As measured, CoNi3 (alloy, Fm-3m) has an ordered moment of 1.9 μB (for Co, neutron diffuse scattering). L12-ordered CoNi3 was studied in r2SCAN+SOC (remark: doubtful: the cells may be in different spin or electronic states, so their differences needn't come from the stated change), where its density of states within about 0.2 eV of the Fermi level equals 1.438 states/eV per atom, its largest spin moment on one atom equals 1.985 μB and its largest orbital moment on one atom, in size equals 0.110 μB. BIn2NP2 [Cm] was studied in DFT (LDA), where its density of states within about 0.2 eV of the Fermi level equals 0.059 states/eV per atom. Within SCAN, ordered Mo2BSn0.5Ge0.5 [P-6m2] is found to have a density of states within about 0.2 eV of the Fermi level of 0.446 states/eV per atom. Within DFT-r2SCAN, InNb3 [Cmmm] is found to have a density of states within about 0.2 eV of the Fermi level of 0.924 states/eV per atom, a mean Fermi velocity of 4.422 10⁵ m/s, a Drude plasma energy (mean over directions) of 5.758 eV and a resistivity times mean free path, ρλ (mean over directions) of 8.182 10⁻¹⁶ Ω m². Within DFT-PBEsol, BaCu2Mg2 [I4/mmm] is found to have a density of states within about 0.2 eV of the Fermi level of 0.575 states/eV per atom. C4NbTa2V [Pmmm] was studied in HISS, where its density of states within about 0.2 eV of the Fermi level equals 0.310 states/eV per atom. TaV3CN [Cm] was studied in r2SCAN+SOC (remark: doubtful: the cells may differ in a second way, such as a distortion that only some of them made, so their differences needn't come from the stated change), where its density of states within about 0.2 eV of the Fermi level equals 0.557 states/eV per atom. La2Se3Sr [P-3m1] was studied in DFT-PBEsol, where its density of states within about 0.2 eV of the Fermi level equals 0.446 states/eV per atom, its shear modulus (Hill average) equals 33.69 GPa, its Young's modulus (Hill average) equals 85.89 GPa, its elastic constant C11 equals 106.0 GPa, its elastic constant C12 equals 34.87 GPa and its elastic constant C13 equals 49.63 GPa. AgAl3Sc4 [I4/mmm] was studied in DFT (LDA), where its density of states within about 0.2 eV of the Fermi level equals 0.692 states/eV per atom. AgAlSn [F-43m] was studied in DFT-PBEsol, where its density of states within about 0.2 eV of the Fermi level equals 0.331 states/eV per atom, its mean Fermi velocity equals 11.02 10⁵ m/s, its shear modulus (Hill average) equals 13.84 GPa, its Young's modulus (Hill average) equals 39.08 GPa, its elastic constant C11 equals 86.35 GPa and its elastic constant C12 equals 67.77 GPa. Within SG4, MgTaTi [P4/nmm] is found to have a density of states within about 0.2 eV of the Fermi level of 0.930 states/eV per atom. Within MS-B86bl, CuNi2Pt2Ru3 [Fmmm] (-2% biaxial strain in the (001) plane) is found to have a density of states within about 0.2 eV of the Fermi level of 1.328 states/eV per atom.